Simulation summary

LaCuOSe [P4/nmm], single point on the r2SCAN geometry by DD-RSH-CAM with spin-orbit coupling -> computed least direct gap 3.19 eV [measured: band gap = 2.8 eV (ZrCuSiAs type)]
YAB (YAl3(BO3)4) [R32] by revPBE+D3 -> computed least direct gap 5.59 eV [measured: optical gap = 7.5 eV (ultraviolet transmission cutoff)]
ZrSe<sub>3</sub> (zirconium selenide) [P2<sub>1</sub>/m], using the r2SCAN-rVV10 relaxed structure by G₀W₀@r²SCAN -> computed least direct gap 1.61 eV
LaOBr [P4/nmm] by HSE06+D3 -> computed least direct gap 5.07 eV [measured: optical gap = 5.35 eV (powder, diffuse reflectance edge)]
calcite-type VBO<sub>3</sub> [R-3c] by HSEsol -> computed least direct gap 2.67 eV
orthorhombic FeGdO3 by B3LYP -> computed least direct gap 3.54 eV [measured: band gap = 2.21 eV (powder, UV-vis absorption)]
cubic Na<sub>2</sub>S by rVV10 -> computed least direct gap 2.29 eV
magnesite (MgCO<sub>3</sub>) by HSEsol -> computed least direct gap 7.73 eV
CsDyZnTe3 [Cmcm], on the r2SCAN+rVV10 structure by G₀W₀@PBE (remark: 4f levels left out) -> computed least direct gap 2.48 eV [measured: band gap = 2.12 eV (orthorhombic, approximate)]
Cr<sub>2</sub>O<sub>3</sub> (chromium oxide) [R-3c], at the r2SCAN+U geometry by G₀W₀@r²SCAN -> computed least direct gap 3.50 eV [measured: Cr2O3 (corundum, R-3c): smallest direct gap = 3.2 eV (film, 300 K, UV-Vis-IR absorption)]
CsCdAuS<sub>2</sub> (cesium cadmium gold sulfide) [Cmme], using the r2SCAN-rVV10 relaxed structure by DD-r²SCANH with spin-orbit coupling -> computed least direct gap 3.77 eV
LiCa3OsO6 [R-3c] by r²SCANh -> computed least direct gap 2.46 eV